AlGaO$_3$ [R3c], (0001)-plane biaxial strain: +0.8% | PBE | calculated band gap: 3.49 eV [experimental value: AlGaO3 (alloy, R-3c): band gap 6.45 eV (film, XPS energy-loss onset)]
PbSn$_2$Si [Pmm2], [010] axis strained uniaxially by +1.5% | PET-OMAD-S (machine-learned potential) | atomic volume: 32.3 Å³ per atom
AlB$_2$N$_3$ [Cmc2$_1$], +3.6% shear, axes [010] and [001] | PBEsol | calculated band gap: 3.98 eV
NiMnFe [P3m1] | PBE | density of electronic states g(E) within roughly 0.2 eV on either side of the Fermi level: 1.252 states/eV per atom | average Fermi velocity: 2.844 10⁵ m/s